[r2SCAN] Am3NbO6 [P21/c]: mean atomic volume = 14 Å^3/atom
[r2SCAN] HfZr2Ni3PdAs4 [Pm]: mean atomic volume = 17 Å^3/atom
[r2SCAN] Ca2IrAg [P4/mmm]: mean atomic volume = 22 Å^3/atom
[r2SCAN] Ac2AuO2 [I4/mmm]: mean atomic volume = 24 Å^3/atom
[r2SCAN] Mg3CdO4 [Pmmm]: mean atomic volume = 10 Å^3/atom
[r2SCAN] YZr2In [Cmcm]: mean atomic volume = 26 Å^3/atom
[r2SCAN] Y3IrO [Cmcm]: mean atomic volume = 20 Å^3/atom
[r2SCAN+rVV10] Na2LiGdBr6 [R3]: mean atomic volume = 29 Å^3/atom
[r2SCAN] Rh2ZrIn [Fm-3m]: mean atomic volume = 17 Å^3/atom
[r2SCAN] HoRhIn5 [P4/mmm]: mean atomic volume = 23 Å^3/atom
[r2SCAN+rVV10] C3H9AlCl3P [P2_1/m]: mean atomic volume = 13 Å^3/atom
[r2SCAN] PuNi2GeH [Cmcm]: mean atomic volume = 13 Å^3/atom
[r2SCAN+U+rVV10] AgCrBr4 [P2/m]: mean atomic volume = 26 Å^3/atom
[r2SCAN+rVV10] C14H14ClN3O2 [P21]: mean atomic volume = 10 Å^3/atom
[r2SCAN] Ti5B2Bi [I4/mcm]: mean atomic volume = 15 Å^3/atom
[r2SCAN] Co2NiPdN [P4/mmm]: mean atomic volume = 11 Å^3/atom
[r2SCAN+rVV10] RbPrHgTe3 [Cmcm]: mean atomic volume = 36 Å^3/atom
[r2SCAN] BaSrSi4O4N4 [P1]: mean atomic volume = 13 Å^3/atom
[r2SCAN+U+rVV10] LiBiMnCl6 [P-31c]: mean atomic volume = 24 Å^3/atom
[r2SCAN+rVV10] K3Y3SnS8 [R-3m]: mean atomic volume = 27 Å^3/atom
[r2SCAN] La3Zn8Al3 [Immm]: mean atomic volume = 20 Å^3/atom
[r2SCAN+rVV10] GdBrF2 [R-3m]: mean atomic volume = 18 Å^3/atom
[r2SCAN] Y3Rh7Ge4 [C2/m]: mean atomic volume = 17 Å^3/atom
[r2SCAN] UPdGe [Pnma]: mean atomic volume = 20 Å^3/atom
[r2SCAN] Hf2AgAu [Pmma]: mean atomic volume = 19 Å^3/atom
[r2SCAN+U] NASICON-type Na4Fe2(PO4)3: mean atomic volume = 12 Å^3/atom [experiment: volume = 11.73 Å³/atom (293 K, diffraction)]
[r2SCAN+rVV10] PbBiO2F [P3m1]: mean atomic volume = 17 Å^3/atom
[r2SCAN+rVV10] La2YbSe4 [I-42d]: mean atomic volume = 26 Å^3/atom
[r2SCAN+U] CaLaMo2O8 [I-4]: mean atomic volume = 14 Å^3/atom
[r2SCAN] Ba2PtO4 [I4/mmm]: mean atomic volume = 16 Å^3/atom
[r2SCAN] Li2CdRuF8 [Cmmm]: mean atomic volume = 12 Å^3/atom
[r2SCAN+rVV10] C10H20CaN2O8S2 [P-1]: mean atomic volume = 9 Å^3/atom [experiment: volume = 9.52 Å³/atom (293 K, diffraction)]